DFT results

formula  symmetry  functional  remark  result  observed
orthorhombic TaRe2B  Pnma  DFT-PBE  -  net magnetic moment μ 0.00 μB per atom  -
orthorhombic Gd3NiGe2  Pnma  DFT-r2SCAN  -  formation energy per atom -0.84 eV per atom  -
diamond cubic silicon  -  DFT-r2SCAN  -  volume per atom 20.1 A^3/atom  volume = 20.02 Å³/atom (300 K, diffraction)
KVTe2  P-3m1  DFT-PBE  -  net magnetic moment μ 0.50 μB per atom  -
tetragonal LuIr2B2  I4/mmm  DFT-r2SCAN  -  volumetric mass density 14.77 g/cm3; energy above the convex hull of competing phases 39 meV atom⁻¹; cohesion energy 6.95 eV per atom; density of states at the Fermi level 0.25 per eV per atom  -
monoclinic K4Ra2SnAs4  Cc  DFT-r2SCAN  -  net magnetic moment μ 0.00 μB per atom  -
LaC3OI  P-3m1  r²SCAN+rVV10  -  formation energy per atom -1.47 eV per atom  -
orthorhombic strontium oxide  Imm2  DFT-r2SCAN  -  volumetric mass density 4.53 g/cm3; cohesion energy 5.08 eV per atom; density of states at the Fermi level 0.121 per eV per atom  SrO (Fm-3m): cohesive energy = 239.8 kcal/mol (atomization energy per formula unit); SrO (cubic, Fm-3m): density = 5.1 g/cm³ (298 K)
rhombohedral Ra2AcSbO6  R-3  HSE06 with spin-orbit coupling  -  calculated energy gap 4.88 eV  -
Sr2Mn9Sn8  Cm  DFT-r2SCAN  -  volumetric mass density 6.67 g/cm3; energy above the convex hull of competing phases 70 meV atom⁻¹; cohesion energy 3.25 eV per atom; density of states at the Fermi level 0.43 per eV per atom  -
orthorhombic lead(II) sulfide  Cmcm  r²SCAN+rVV10  -  volume per atom 25.8 A^3/atom  PbS (Fm-3m): volume = 26.06 Å³/atom (250 K, diffraction)
trigonal La3YO6  P3m1  DFT-r2SCAN  -  net magnetic moment μ 0.00 μB per atom  -
cubic Co3Zn  Pm-3m  DFT-r2SCAN  -  formation energy per atom 0.07 eV per atom  -
Ru2P2O7  P-31m  DFT-r2SCAN  -  volumetric mass density 4.55 g/cm3; energy above the convex hull of competing phases 286 meV atom⁻¹; cohesion energy 5.04 eV per atom  -
gamma-cobalt orthosilicate  -  r²SCAN+U  -  incompressibility 211 GPa  bulk modulus = 206 GPa (spinel, pressure derivative assumed 4, static compression XRD)
monoclinic LuThTaO6  Cm  r²SCANh  -  calculated energy gap 4.41 eV  -
tetragonal Tl2PbGeTe4  I-42m  r²SCAN+rVV10  -  volumetric mass density 7.52 g/cm3; energy above the convex hull of competing phases 30 meV atom⁻¹; cohesion energy 3.01 eV per atom  -
tetragonal Na2AuAs  P4_1  DFT-r2SCAN  -  volume per atom 23.2 A^3/atom  -
hexagonal Ni2MnSe3  P6_3/mmc  r²SCAN linear response, Monte Carlo  -  T_N (linear response) 586 K  -
orthorhombic CsPd2P2  Cmcm  DFT-r2SCAN  -  volumetric mass density 5.41 g/cm3; energy above the convex hull of competing phases -31 meV atom⁻¹; cohesion energy 3.74 eV per atom; density of states at the Fermi level 0.27 per eV per atom  -
orthorhombic PrMg5Pt3  Amm2  DFT-PBEsol  4f moments left out  net magnetic moment μ 0.00 μB per atom  -
orthorhombic Hf3Fe2Ni2Si4  Imm2  DFT-r2SCAN  -  formation energy per atom -0.71 eV per atom  -
rhombohedral tungsten(III) chloride  R-3c  r²SCAN+U  -  largest site-resolved magnetic moment 1.88 μ_B; volume magnetization μ_0M 0.00 T; lowest energy among non-FM spin configurations, referenced to FM -6.8 meV per magnetic atom  -
hexagonal NaCu4Se4  P6_3/mmc  DFT-r2SCAN  -  volumetric mass density 5.59 g/cm3; cohesion energy 3.36 eV per atom; density of states at the Fermi level 0.26 per eV per atom  -
TiBAsO6  P2  DFT-HSE06  -  net magnetic moment μ 0.00 μB per atom  -
IF3  Pnma  r²SCAN+rVV10  -  volumetric mass density 4.44 g/cm3; energy above the convex hull of competing phases 123 meV atom⁻¹; cohesion energy 2.46 eV per atom  -
tetragonal V2O(PO4)  -  DFT-PBE  -  incompressibility 163 GPa  -
orthorhombic gadolinium chromite  Imma  r²SCAN+U  -  net magnetic moment μ 0.00 μB per atom  -
Na3FePtO5  C2/m  r²SCAN+U  -  volume per atom 11.1 A^3/atom  -
monoclinic NaBeAlP2  P2/m  DFT-HSE06  -  volume per atom 17.8 A^3/atom  -
Li4Sc2MgB2  P-6m2  DFT-r2SCAN  -  volume per atom 18.2 A^3/atom  -
rhombohedral Li2SrMgF6  R3  DFT-HSE06  -  calculated E_g^dir 9.49 eV; volumetric mass density 3.46 g/cm3  -